In experiments on VAg2O3F (P21/c), the volume is 13.13 Å³/atom (153 K, diffraction). When monoclinic VAg₂O₃F (P2₁/c) is calculated with DFT (r2SCAN), the average volume per atom is 13 Å^3/atom. When orthorhombic TiRuRhPt intermetallic (Pmmm) is calculated with DFT (r2SCAN), the bulk modulus B is 265 GPa. We ran r2SCAN shifted to the HSE06 gap on Y2CuPdO6 (P21/c) and found that its refractive index at 589 nm normal to the ab plane is 2.71, its refractive index na at 589 nm is 3.29 and its refractive index at 589 nm for light polarized along b is 3.55. When Sc6Co2Cu (Immm) is calculated with DFT (r2SCAN), the E_form is -0.1 eV/atom. We ran DFT (r2SCAN) on TaNi7P2 (I4/mmm) and found that its average QTAIM charge of Ta is 1.36 e, its average QTAIM charge of Ni is -0.08 e and its average QTAIM charge of P is -0.40 e. We ran hybrid DFT (HSE06) on monoclinic BF₃ (boron(III) fluoride) (P2₁/c) and found that its computed direct gap Eg^dir is 11.10 eV and its computed Eg (with SOC) is 10.93 eV. We ran DFT (r2SCAN) on tetragonal LaPdAl₃ intermetallic (I4mm) and found that its computed E_gap is 0.0 eV. When La2CuGe3 (Pmm2) is calculated with DFT (r2SCAN), the zz component of the Cu electric-field-gradient tensor in its principal axis system is 2.50 ×10²¹ V/m², the electric field gradient asymmetry η at the copper nucleus is 0.71, the abs(CQ) for Cu is 13.3 MHz and the highest-frequency Cu NQR line is 7.17 MHz.